DFT results

| compound | space group | case | method | remark | result | lab value |
|---|---|---|---|---|---|---|
| cesium rubidium yttrium oxide CsRbY₂O₄ | P-6m2 | - | DFT-r2SCAN | - | ΔEf -2.93 eV atom⁻¹ | - |
| MnIrPtAu | Pmmm | on the lattice of TiIrPtAu | DFT-HSE06 | - | magnetization M 1.33 μ_B/atom | - |
| PbRuTeO6 | P312 | at 5 GPa | DFT-PBEsol | - | magnetization M 0.22 μ_B/atom | - |
| AuPS₂ | Cm | - | rVV10 | - | volume 22.5 Å³/atom | - |
| SrPdAu₄ intermetallic | P-6m2 | - | HISS+SOC | - | calculated band gap Eg 0.00 eV | - |
| thallium magnesium yttrium chloride TlMgYCl₆ | P312 | - | DFT (LDA) | - | volume 27.2 Å³/atom | - |
| ZrCoZnIn intermetallic | F-43m | - | DFT-PBEsol | - | volume 15.8 Å³/atom | - |
| rubidium sodium lithium telluride RbNaLi₂Te₂ | P4mm | - | WC | doubtful | mh* (harmonic average over directions) 0.750 m_e | - |
| AlAsO4 | Cmcm | - | DFT-r2SCAN | without LO-TO splitting | ω_max(Γ) 951 cm^-1 | - |
| SrPtZn intermetallic | P6₃/mmc | - | SevenNet-l3i5 (machine-learned potential) | - | ΔEf -0.69 eV atom⁻¹ | - |
| scandium cobalt boride ScCo₃B₂ | P6/mmm | - | SevenNet-0 (machine-learned potential) | - | volume 10.3 Å³/atom | volume = 10.23 Å³/atom (diffraction) |
| manganese rhodium bismuth antimonide Mn₄Rh₄BiSb₃ | P-43m | - | r2SCAN+rVV10 | - | volume 19.1 Å³/atom | - |
| CaMg₂La intermetallic | Fm-3m | - | PET-OMAD-S (machine-learned potential) | - | GH 17.79 GPa; modulus of elasticity (Hill average) 44.62 GPa; stiffness matrix element C11 41.62 GPa; stiffness matrix element C12 24.61 GPa; stiffness matrix element C44 28.99 GPa; VRH Poisson's ratio 0.254 | - |
| magnesium mercury zinc selenide MgHg₂Zn₃Se₆ | P3m1 | - | DFT-r2SCAN | - | volume 25.5 Å³/atom | - |
| delafossite CuGaO2 | R-3m | - | MACE-MPA-0 (machine-learned potential) | - | volume 11.5 Å³/atom | volume = 11.32 Å³/atom (diffraction) |
| MoHfSe₃Te | P3m1 | - | TM | doubtful: it includes the strain energy of another functional's geometry | ΔEf -0.76 eV atom⁻¹ | - |
| HgCd₄SeTe₄ | R3m | - | DFT-HSE06 | - | theoretical density 6.050 g/cm³; average nearest-neighbor distance 2.784 Å; lattice parameter along the a axis 4.584 Å; length of lattice vector c 56.09 Å; avg. NN distance at the Hg site (4 neighbors) 2.827 Å | - |
| Al₂GaP₂Sb | I-4m2 | - | PET-OMat-S (machine-learned potential) | - | GH 37.07 GPa; modulus of elasticity (Hill average) 93.59 GPa; stiffness matrix element C11 122.8 GPa; stiffness matrix element C12 24.91 GPa; stiffness matrix element C13 48.62 GPa; stiffness matrix element C33 101.1 GPa | - |
| Zn₃Mg₂S₂Te₃ | R3m | - | DFT-PBEsol | - | stiffness matrix element C13 31.17 GPa; stiffness matrix element C33 92.82 GPa; stiffness matrix element C44 13.78 GPa; VRH Poisson's ratio 0.333; longitudinal wave speed cL in a polycrystal 4.128 km/s; polycrystalline shear wave velocity 2.066 km/s | - |
| Heusler MnCo2Sb | Fm-3m | - | TM | - | D(E) averaged from about 0.2 eV below to about 0.2 eV above EF 0.208 states/eV per atom; avg. Fermi velocity vF 7.688 10⁵ m/s; spin polarization near the Fermi level 99.65 %; maximum spin magnetic moment on a single atom 3.469 μ_B | - |
| La2Ni2Al | Immm | - | DFT-HSE06 | - | ΔEf -0.44 eV atom⁻¹ | - |
| pyrophanite (MnTiO3) | R-3 | - | DFT-PBEsol | - | magnetization M 0.00 μ_B/atom | - |
| GaIn₂As₂Sb | Cm | - | PET-OMAD-S (machine-learned potential) | - | GH 25.08 GPa; modulus of elasticity (Hill average) 64.67 GPa; VRH Poisson's ratio 0.289; calculated Vickers hardness (empirical relation) 3.786 GPa; longitudinal wave speed cL in a polycrystal 3.888 km/s; polycrystalline shear wave velocity 2.116 km/s | - |
| V4GeSiN2 | P-6m2 | - | PET-OMAD-S (machine-learned potential) | - | volume 11.1 Å³/atom | - |
| Ni2PtPd | P4/mmm | - | DFT-r2SCAN | - | lattice parameter along the a axis 3.829 Å; length of lattice vector c 3.548 Å; theoretical density 13.37 g/cm³; average nearest-neighbor distance 2.610 Å | - |
| silver zinc mercury iodide AgZnHgI₅ | P1 | - | rev-vdW-DF2 | - | ΔEf -0.59 eV atom⁻¹ | - |
| hafnium tantalum titanium nitride HfTa₂Ti₃N₆ | P-6m2 | - | optB86b-vdW | - | D(E) averaged from about 0.4 eV below to about 0.4 eV above EF 0.395 states/eV per atom | - |
| titanium tungsten boride TiW₃B₄ | Pmm2 | - | DFT-HSE06 | - | calculated band gap Eg 0.00 eV | - |
| Fe₃InSn₂ intermetallic | P6/mmm | - | WC | not the ground state | volume 17.6 Å³/atom | - |
| In₃NaP₂Te₂ | P-4m2 | - | HISS | - | volume 30.8 Å³/atom | - |
| Cu₂Lu₂Sr₂Se₃S₃ | Cm | - | DFT-HSE06 | - | calculated direct gap Eg,dir 2.269 eV | - |
| In₅P₃AsSb | Cm | biaxially strained by +2.25% in the (001) plane | DFT-r2SCAN | - | longest In–neighbour distance in the first coordination sphere 2.833 Å; strain along the (001) plane normal -1.996 % | - |